DFT results

Compound & Symmetry & Case & Functional & Remark & Result & experiment \\
\hline
Cs2Rb2Mg3CdP4 & Fmm2 & - & HSE06 & - & theoretical energy band gap 1.90 eV & - \\
PbGa2Te4 & Cccm & - & r2SCAN & - & hole conductivity effective mass (directional harmonic mean) 0.455 m_0 & - \\
VRu₃ & Pmm2, No. 25 & - & OFR2 & - & volume per atom 13.3 Å^3/atom & - \\
tricalcium tungstate & C2/m, No. 12 & - & PET-MAD-S 1.6+D3(BJ) (machine-learned potential) & - & bulk modulus B0 133 GPa & - \\
Ag₂GeS₃ & Cc, No. 9 & - & PBEsol & - & E_form -0.24 eV atom⁻¹ & Ag2GeS3 (Cmc21): formation enthalpy -198 kJ/mol (298 K, EMF) \\
NbWRu6Si4 & I4/mmm & - & PET-OMAD-S (machine-learned potential) & without LO-TO splitting & highest phonon wavenumber at q = 0 (without LO–TO splitting) 407 cm^-1 & - \\
FrNa₂AsTe₄ & I-42m, No. 121 & - & r2SCAN+D3(BJ) & - & volume per atom 39.3 Å^3/atom & - \\
Sn₃Ge₃S₃TeSe₂ & Cm, No. 8 & - & PET-MAD-S 1.6 (machine-learned potential) & - & E_form -0.27 eV atom⁻¹ & - \\
Rb₄AuHCl₂ & P2/m, No. 10 & - & r2SCAN & doubtful & me* 0.49 m_0 & - \\
CuPt₄ & I4/m, No. 87 & - & r2SCAN & - & density of states N(E) averaged over approximately EF ± 0.2 eV 1.172 states/eV per atom & - \\
15R-ZnS & R3m & +4.5% biaxial strain in the (0001) plane, other dimensions held & PBEsol & - & ΔE vs. the undeformed cell 40.89 meV/atom; average in-plane stress (σxx + σyy)/2 (tensile > 0) 6.854 GPa & - \\
GeF4 & I-43m & at 3 GPa & HSE06+D3 & - & a-axis lattice constant 5.138 Å; mass per unit volume 3.638 g/cm^3; average nearest-neighbor distance ⟨dNN⟩ 1.687 Å; shortest Ge nearest-neighbour distance 1.687 Å; maximum first-shell bond length around germanium 1.687 Å; volume change -17.38 % & GeF4 (I-43m) at ambient pressure: a = 5.485 Å (diffraction), density 3.148 g/cm³ (solid) \\
Mn2FeSn & F-43m & - & optB88-vdW & - & volume per atom 14.1 Å^3/atom & - \\
NbPd₂Al₃ & P4/mmm, No. 123 & - & LDA & doubtful: it includes the strain energy of another functional's geometry & E_form -0.71 eV atom⁻¹ & - \\
copper metasilicate & Pmma, No. 51 & uniaxial strain ε = -1.5% along [010] & r2SCAN+D3(BJ) & not the ground state & softest optical mode frequency at q = 0 (negative if unstable) 46.60 cm^-1 & - \\
10H-silicon carbide & P3m1, No. 156 & uniaxial strain ε = +0.5% along [0001] & GFN1-xTB (tight binding) & - & ΔE vs. the undeformed cell 0.370 meV/atom; uniaxial stress (tension positive) 2.101 GPa & - \\
Ti₂WPd₃Ge₃ & Amm2, No. 38 & - & PBEsol & - & softest optical mode frequency at q = 0 (negative if unstable) 97.18 cm^-1 & - \\
K₄Pd₂SO₅ & Cm, No. 8 & - & PBEsol & doubtful & total (electronic + ionic) dielectric constant 14.4 & - \\
BaCa & R-3m & - & SOGGA11 & - & E_form 0.07 eV atom⁻¹ & - \\
Sn3C5 & P-43m & - & LDA & - & volume per atom 12.4 Å^3/atom & - \\
Li2AgCl3 & Immm & - & HSE06 & - & E_form -1.42 eV atom⁻¹ & - \\
orthorhombic gadolinium scandate & - & uniaxial strain ε = -3% along [001] & MACE-MPA-0 (machine-learned potential) & without LO-TO splitting & highest phonon wavenumber at q = 0 (without LO–TO splitting) 641 cm^-1 & unstrained GdScO3 (Pnma): highest zone-centre phonon 669 cm⁻¹ (single crystal, polarized Raman scattering at room temperature) \\
Ir₂Si₃ & P-3m1, No. 164 & at the lattice parameters of Co₂Si₃ & r2SCAN & - & density of states N(E) averaged over approximately EF ± 0.2 eV 0.166 states/eV per atom; direction-averaged Drude plasma frequency 4.598 eV; Drude ħω_p (ab-plane component) 4.842 eV; c-axis unscreened plasma energy 4.067 eV; orientation-averaged ρλ product 18.68 10⁻¹⁶ Ω m²; product of resistivity and electron mean free path in the ab plane 17.84 10⁻¹⁶ Ω m² & - \\
ScSbSe & I4/mmm, No. 139 & - & SevenNet-0 (machine-learned potential) & - & E_form -1.03 eV atom⁻¹ & - \\